Calculated properties

DFT (PBEsol) predicts that MnNiAl (P4/nmm, #129) has a near-Fermi-level density of states (DOS, window half-width ≈ 0.2 eV) of 0.852 states/eV per atom, an isotropic shear modulus μ (Hill approximation) of 103.3 GPa, a VRH Young's modulus of 265.1 GPa, a c11 of 312.8 GPa, a c12 of 133.7 GPa and a c13 of 173.3 GPa.

DFT (r2SCAN) gives BaFeSeO6 (P312, #149) (using the BaFeTeO6 cell parameters) (remark: doubtful: the run may have ended in a false, metastable or unconverged electronic or spin state) a frequency of the lowest Γ-point optical mode (negative values denote imaginary frequencies) of -1371 cm^-1.

DFT (r2SCAN) gives tetragonal ZrO2 (remark: without LO-TO splitting) a highest phonon wavenumber at q = 0 (without LO–TO splitting) of 647 cm^-1. Experiment gives it a highest zone-centre phonon of 648 cm⁻¹ (tetragonal, powder, Raman spectroscopy).

LAK predicts that GaO (Imm2, #44) (under uniaxial strain of +1% in the [010] direction) has a calculated electronic band gap of 2.04 eV.

GFN1-xTB (tight binding) gives ordered Zr0.5Ti0.5Se3 (Pm, #6) a cell volume per atom of 20.0 Å^3/atom.

DFT (PBEsol) gives NaCdPSe4 (I-4, #82) (remark: doubtful: the cell is unstable against strain in DFT) a c11 of 26.39 GPa, a c12 of 14.08 GPa, a c13 of 16.65 GPa, a c33 of 21.80 GPa and a c44 of -5.07 GPa.

vdW-DF-cx gives Mg2Sb2S4BrCl (Cm, #8) a cell volume per atom of 22.4 Å^3/atom.

PET-MAD-S 1.6 (machine-learned potential) predicts that WNbCSi (Pmm2, #25) has a frequency of the lowest Γ-point optical mode (negative values denote imaginary frequencies) of 144.0 cm^-1.

hybrid DFT (HSE06) predicts that ordered Sn0.25Si0.375Ge0.375 (Pm, #6) (+2% uniaxial deformation along [001], cell otherwise fixed) has a calculated E_g (direct) of 0.405 eV.

HSE06+D3 gives YSeI (Pmmn, #59) a cell volume per atom of 36.3 Å^3/atom.

optB86b-vdW predicts that TiCu2Pd (P4/mmm, #123) has a cell volume per atom of 13.7 Å^3/atom.

DFT (PBEsol) predicts that SrInGaSnO6 (R3, #146) (using the SrAlInSnO6 cell parameters) (remark: without LO-TO splitting) has a highest phonon wavenumber at q = 0 (without LO–TO splitting) of 674 cm^-1.